First-principles data

Q: What does r2SCAN+D3(BJ) give for WMoS3Se [No. 156] (uniaxial ε_[0001] = +3.6%, ε⊥ = 0)?
A: The elastic strain energy is 2.949 meV atom⁻¹ and the longitudinal stress in uniaxial tension (+) or compression (−) is 1.428 GPa.

Task: estimate the SOGGA result for EuGe2-type BaSi2 (biaxially strained by +0.75% in the (10-10) plane) (remark: without LO-TO splitting).
Answer: highest phonon wavenumber at q = 0 (without LO–TO splitting) 429 cm-1
Experimentally, BaSi2 (orthorhombic, Pnma) has a highest zone-centre phonon of 486 cm⁻¹ (film, Raman microscopy).

Q: What does hybrid DFT (HSE06) give for Ti3InB [Pm-3m]?
A: The V/N is 15.9 Å^3/atom.

Q: What does DFT (PBEsol) give for Pd3AgCu2 [P4/mmm]?
A: The V/N is 13.9 Å^3/atom.

Q: What does hybrid DFT (HSE06) give for Pb3Sn3Se2Te4 [No. 12]?
A: The calculated minimum direct band gap is 0.489 eV.

Q: What does DFT (r2SCAN) give for Sr3TiAl2O9 [No. 164] (biaxially strained by -0.5% in the (0001) plane)?
A: The electronic DOS in a window of about ±0.4 eV centered on the Fermi energy is 0.543 states/eV per atom, the elastic strain energy is 0.611 meV atom⁻¹ and the average in-plane stress (tensile positive) is -1.818 GPa.

Task: estimate the hybrid DFT (HSE06) result for Ti2Si3 [Fdd2].
Answer: electronic DOS in a window of about ±0.2 eV centered on the Fermi energy 0.445 states/eV per atom

Q: What does DFT (PBEsol) give for SrCa5P3At3 [Cm]?
A: The average ε∞ is 6.633 and the directionally averaged long-wavelength refractive index is 2.575.

Task: estimate the hybrid DFT (HSE06) result for Li4Zn4As3P [No. 8].
Answer: formation energy per atom -0.59 eV atom⁻¹

Task: estimate the hybrid DFT (HSE06) result for CaMn2P2 [P-3m1] (+0.75% uniaxial strain along [0001]) (remark: doubtful).
Answer: V/N 21.2 Å^3/atom

Q: What does BLYP give for ScIrGa5 [No. 123]?
A: The V/N is 18.8 Å^3/atom.

Q: What does DFT (PBEsol) give for KLuO2 [P63/mmc] (remark: without LO-TO splitting)?
A: The highest phonon wavenumber at q = 0 (without LO–TO splitting) is 499 cm-1.

Task: estimate the PET-OMAD-S (machine-learned potential) result for In5GaS8 [I-4] (at 8 GPa) (remark: doubtful: it relaxed to a cell whose proportions differ from the given one's by over 8%).
Answer: V/N 17.8 Å^3/atom

Q: What does PET-MAD-S 1.6 (machine-learned potential) give for NaGaSe2 [I-42d]?
A: The frequency of the lowest Γ-point optical mode (negative values denote imaginary frequencies) is 55.87 cm-1.

Q: What does DFT (r2SCAN) give for Y3PdAg2 [No. 164]?
A: The electron-phonon resistivity at 300 K is 21.1 uOhm cm.

Q: What does evGW0@r2SCAN give for ScGa2Al2N5 [R3m] (+0.5% biaxial strain in the (0001) plane)?
A: The calculated E_gap is 3.91 eV.

Task: estimate the SevenNet-l3i5 (machine-learned potential) result for KSrRhF6 [No. 149].
Answer: V/N 17.2 Å^3/atom

Task: estimate the DFT (PBEsol) result for Zr4CN [No. 65].
Answer: V/N 16.2 Å^3/atom

Task: estimate the HISS+SOC result for C15 NbCr2 [No. 227] (+0.8% [001] uniaxial strain).
Answer: electronic DOS in a window of about ±0.2 eV centered on the Fermi energy 0.558 states/eV per atom, elastic strain energy -0.081 meV atom⁻¹ and longitudinal stress in uniaxial tension (+) or compression (−) -0.170 GPa

Task: estimate the hybrid DFT (HSE06) result for AlAg2InO4 [P-3m1] (on the lattice of ScAg2InO4).
Answer: calculated E_gap 1.94 eV

Q: What does MS-PBEl give for Ba5SrB2P2O6 [No. 187]?
A: The me* is 0.96 mₑ.

Q: What does vdW-DF-C09 give for SrPb2Bi [P4/mmm] (-0.8% biaxial strain in the (110) plane)?
A: The electronic DOS in a window of about ±0.2 eV centered on the Fermi energy is 0.565 states/eV per atom, the average electron speed at the Fermi level is 6.246 10⁵ m/s, the elastic strain energy is 0.923 meV atom⁻¹ and the average in-plane stress (tensile positive) is -0.639 GPa.

Task: estimate the hybrid DFT (HSE06) result for CaZn3O4 [No. 115].
Answer: calculated minimum direct band gap 2.768 eV

Task: estimate the DFT (PBEsol) result for NiCuIn4 [P4/mmm].
Answer: V/N 19.7 Å^3/atom